{"compound": "SrPt3Al2", "space_group": "P6/mmm, no. 191", "system": "germanium substitutional on aluminum, on 1 of 12 sublattice sites", "method": "r2SCAN meta-GGA", "cell length a [Å]": 5.696, "c-axis length [Å]": 3.900, "avg. dopant–NN distance (6 neighbors) [Å]": 2.562, "lattice volume change on a per-atom basis [%]": 0.110}
{"compound": "BaO6Cl2", "space_group": "Fdd2, no. 43", "system": "sulfur substitutional on chlorine, on 1 of 8 sublattice sites", "method": "B3PW91", "calculated gap between the highest occupied and lowest unoccupied levels [eV]": 3.427, "total spin moment per cell [μ_B]": 1, "maximum site-projected spin moment [μ_B]": 0.233}
{"compound": "Ba2MgBi2", "space_group": "Cmc2_1, no. 36", "method": "MS-PBEl", "electron band mass [m_e]": 0.10}
{"compound": "Cd3Zn2S4Te", "space_group": "Imm2, no. 44", "system": "neutral zinc vacancy (next to 2 S and 2 Te), 30-atom host supercell, chemical potentials taken from the elemental phases", "method": "HSE06 hybrid DFT", "remark": "doubtful: it includes the strain energy of another functional's geometry", "defect formation enthalpy ΔHf [eV]": 2.52}
{"compound": "Ta5W4", "space_group": "I4/mmm", "system": "(110) surface, 6.8 Å film", "method": "HISS", "remark": "doubtful: it includes the strain energy of another functional's geometry", "surface energy γ [J/m2]": 3.31}
{"compound": "FrVTe2", "space_group": "C2/c, no. 15", "system": "(100) facet, d_slab = 11.3 Å", "method": "r2SCAN meta-GGA", "average DOS within approximately ±0.2 eV of the Fermi level [states/eV per atom]": 0.469, "spin polarization ratio near the Fermi energy [%]": 100, "maximum site-projected spin moment [μ_B]": 2.293}
{"compound": "CsCuS", "space_group": "Cmcm, no. 63", "method": "WC", "remark": "doubtful: it includes the strain energy of another functional's geometry", "formation energy from the elements [eV per atom]": -0.77}
{"compound": "Hf2Si", "space_group": "I4/mcm, no. 140", "system": "palladium substitutional on silicon, doped with 12.5% palladium", "method": "rMS-RPBEl", "average DOS within approximately ±0.4 eV of the Fermi level [states/eV per atom]": 0.640}
{"compound": "ordered Ge0.75Si0.25C", "space_group": "Cm, no. 8", "system": "tin substitutional on carbon (site 3 of 3), on 1 of 16 sublattice sites", "method": "B1WC", "remark": "doubtful: the k-mesh, or the interpolation on it, may be too coarse", "calculated largest energy gap near the Fermi level [eV]": 0.368, "calculated gap between the highest occupied and lowest unoccupied levels [eV]": 0.368}
{"compound": "chalcopyrite CuGaS2", "space_group": "I-42d", "system": "Ge substituting for Ga, 1 in 8", "method": "r2SCAN meta-GGA", "substitution energy E_sub [eV]": 2.21}
{"compound": "HfNi2As2", "space_group": "P-3m1, no. 164", "system": "(11-20) facet, d_slab = 7.9 Å", "method": "r2SCAN+rVV10", "average DOS within approximately ±0.2 eV of the Fermi level [states/eV per atom]": 0.577}
{"compound": "GaGe2Sb", "space_group": "I-42d, no. 122", "system": "neutral antimony vacancy, 32-atom host supercell, chemical potentials taken from the elemental phases", "method": "HSE06 hybrid DFT", "remark": "doubtful: it includes the strain energy of another functional's geometry", "defect formation enthalpy ΔHf [eV]": 3.38}
{"compound": "ZrS2", "space_group": "C2/m, no. 12", "method": "DD-PBE0", "calculated largest energy gap near the Fermi level [eV]": 1.613, "calculated gap between the highest occupied and lowest unoccupied levels [eV]": 1.613, "experiment": "ZrS2 (1T, P-3m1): band gap 1.7 eV"}
{"compound": "LiGaMn2O6", "space_group": "R3, no. 146", "method": "HISS", "bulk modulus [GPa]": 222}
{"compound": "Sr3IrN3", "space_group": "P6_3/m, no. 176", "system": "neutral oxygen at an interstitial site, 28-atom supercell", "method": "HSE06 hybrid DFT", "average DOS within approximately ±0.4 eV of the Fermi level [states/eV per atom]": 0.421}
{"compound": "Pd3Au4Bi", "space_group": "I4/mmm, no. 139", "method": "GGA-PBEsol", "average DOS within approximately ±0.4 eV of the Fermi level [states/eV per atom]": 0.464}
{"compound": "ZrTiPd14", "space_group": "P4/mmm", "system": "neutral Pd vacancy (site 5 of 5), 32-atom cell", "method": "r2SCAN meta-GGA", "average DOS within approximately ±0.4 eV of the Fermi level [states/eV per atom]": 0.850}
{"compound": "δ1-MoN", "system": "antimony substitutional on molybdenum, doped with 5.56% antimony", "method": "HSE06 hybrid DFT", "average DOS within approximately ±0.4 eV of the Fermi level [states/eV per atom]": 0.405}
{"compound": "Ga4As3Sb", "space_group": "Pm", "method": "GGA-PBEsol", "mean atomic volume [A^3/atom]": 24.1}
{"compound": "AgAlS2", "space_group": "P3m1, no. 156", "method": "PET-OMAD-S (machine-learned potential)", "Voigt–Reuss–Hill shear modulus [GPa]": 25.77, "Young's modulus (Voigt–Reuss–Hill average) [GPa]": 70.24, "stiffness matrix element C11 [GPa]": 123.0, "stiffness matrix element C12 [GPa]": 57.26, "stiffness matrix element C13 [GPa]": 58.35, "stiffness matrix element C33 [GPa]": 188.8}
{"compound": "ZnS", "space_group": "P3m1", "system": "Sn substituting for S (site 8 of 8), 1 in 24", "method": "DFT-LDA", "total spin moment per cell [μ_B]": 0.000, "maximum site-projected spin moment [μ_B]": 0.000}
{"compound": "PbN3Br", "space_group": "Pnma, no. 62", "system": "oxygen substitutional on nitrogen (site 3 of 3), on 1 of 24 sublattice sites", "method": "GGA-PBEsol", "calculated largest energy gap near the Fermi level [eV]": 2.358, "calculated gap between the highest occupied and lowest unoccupied levels [eV]": 0.000}
{"compound": "Na6CrFeSi2C2O14", "space_group": "Pm, no. 6", "method": "HISS", "remark": "not the ground state", "mean atomic volume [A^3/atom]": 11.5}
{"compound": "A15 V3Pt", "space_group": "Pm-3n", "system": "Cu substituting for Pt, 1 in 8", "method": "DFT-LDA", "average DOS within approximately ±0.4 eV of the Fermi level [states/eV per atom]": 1.246}
{"compound": "SrCd6Zn3Ag", "space_group": "P-6m2, no. 187", "method": "PET-OMat-S (machine-learned potential)", "formation energy from the elements [eV per atom]": -0.13}
{"compound": "Ag4GaSn", "space_group": "C2/m, no. 12", "system": "neutral boron at an interstitial site, 24-atom host supercell, chemical potentials taken from the elemental phases", "method": "DFT-LDA", "remark": "doubtful: it includes the strain energy of another functional's geometry", "defect formation enthalpy ΔHf [eV]": 1.75}
{"compound": "ordered AlP0.5As0.5", "space_group": "P-6m2, no. 187", "system": "(11-20) facet, d_slab = 7.3 Å", "method": "PBEsol+D3(BJ)", "E_vac − EF [eV]": 5.54}
{"compound": "La2RhSn4", "space_group": "Amm2, no. 38", "system": "(110) facet, d_slab = 6.5 Å", "method": "r2SCAN+rVV10", "average DOS within approximately ±0.2 eV of the Fermi level [states/eV per atom]": 0.390}
{"compound": "ordered Sc0.5Al0.5N", "space_group": "R3m, no. 160", "system": "neutral scandium vacancy (site 1 of 2), 32-atom host supercell, chemical potentials taken from the elemental phases", "method": "GGA-PBEsol", "remark": "doubtful", "defect formation enthalpy ΔHf [eV]": 9.54}
{"compound": "Hf2TiNi4Si4", "space_group": "Immm, no. 71", "system": "neutral hafnium vacancy, 33-atom supercell", "method": "DFT-LDA", "average DOS within approximately ±0.4 eV of the Fermi level [states/eV per atom]": 0.548}
{"compound": "ordered Hf0.5Zr1.5S3", "space_group": "C2/m, no. 12", "system": "tellurium substitutional on sulfur (site 2 of 2), on 1 of 18 sublattice sites", "method": "vdW-DF3-opt1", "remark": "doubtful: the cells may differ in a second way, such as a distortion that only some of them made, so their differences needn't come from the stated change", "average DOS within approximately ±0.4 eV of the Fermi level [states/eV per atom]": 0.364}
{"compound": "Ga7P5Sb2", "space_group": "Cm", "system": "Zn substituting for Ga (site 3 of 7), 1 in 21", "method": "r2SCAN0", "calculated largest energy gap near the Fermi level [eV]": 0.714, "calculated gap between the highest occupied and lowest unoccupied levels [eV]": 0.000}